[PBEsol] trigonal HfLiRbF6 (P312): static dielectric constant = 6.0
[LAK] cubic RuTaP (F-43m): formation energy = -0.59 eV per atom
[r2SCAN+D4] tetragonal AgRbCsCl7 (I-4m2) (remark: doubtful): mean electronic relative permittivity = 5.197, long-wavelength refractive index (mean over directions) = 2.280
[PBEsol] delafossite CuGaO2 (R-3m): lowest optical phonon at the zone centre (negative if imaginary) = 130.5 cm⁻¹, mean lattice thermal conductivity at 300 K = 29.19 W/(m K), lattice thermal conductivity across the c axis at 300 K = 21.83 W/(m K), mean lattice thermal conductivity at 300 K with a single isotope of each element = 29.73 W/(m K)
[PBEsol] KGeP (R3m): hole mass (harmonic mean over directions) = 0.334 m_e, shear modulus (Hill average) = 27.06 GPa, Young's modulus (Hill average) = 66.09 GPa, elastic constant C11 = 89.27 GPa, elastic constant C12 = 22.45 GPa
[PBEsol] tetragonal Al5Rh4Ta (P4/mmm): elastic constant C33 = 275.5 GPa, elastic constant C44 = 125.2 GPa, Poisson's ratio (Hill average) = 0.278, longitudinal speed of sound in a polycrystal = 6.195 km/s, transverse speed of sound in a polycrystal = 3.436 km/s, elastic Debye temperature = 475.4 K
[HSE06+D3] CaAgSeCl (R-3m): calculated band gap = 2.63 eV
[BEEF-vdW] Eu2Pd3 (Immm): formation energy = -0.71 eV per atom
[PET-OMAD-S+D3(BJ) (machine-learned potential)] MgCdSe2 (R3m): mean lattice thermal conductivity at 300 K = 4.119 W/(m K), lattice thermal conductivity across the c axis at 300 K = 4.234 W/(m K), lattice thermal conductivity along the c axis at 300 K = 3.889 W/(m K), mean lattice thermal conductivity at 300 K with a single isotope of each element = 4.199 W/(m K)
[SevenNet-0 (machine-learned potential)] WSi2 (P6422), on the lattice of MnSi2 (remark: without LO-TO splitting): highest zone-center phonon frequency = 458 cm⁻¹ [experiment: WSi2 (I4/mmm): highest zone-centre phonon 450 cm⁻¹ (film, Raman scattering)]
[HSE12s] trigonal In2Ti6N (P-3m1): density of states within about 0.2 eV of the Fermi level = 0.867 states/eV per atom
[HSE06] BiTaO4 (I41/amd): formation energy = -2.13 eV per atom
[PBEsol] tetragonal VTa2C2Si (I4mm): elastic constant C33 = 339.2 GPa, elastic constant C44 = 75.07 GPa, Drude plasma energy (mean over directions) = 2.878 eV, Drude plasma energy (in the basal plane) = 3.470 eV, Drude plasma energy (along c) = 0.875 eV, resistivity times mean free path, ρλ (mean over directions) = 22.23 10⁻¹⁶ Ω m²
[PET-OMat-S (machine-learned potential)] orthorhombic IrFe5 (Cmmm): formation energy = -0.03 eV per atom
[PBEsol] tetragonal barium zirconate (BaZrO3) (I4/mcm), biaxial ε∥ = -3%, (001) plane: static dielectric constant = 48.1 [experiment: unstrained BaZrO3 (perovskite, Pm-3m): static permittivity 40 (ceramic)]
[r²SCAN] Y2BiSbO8 (Cmmm) (remark: doubtful: two programs disagree under PBEsol): calculated band gap = 0.83 eV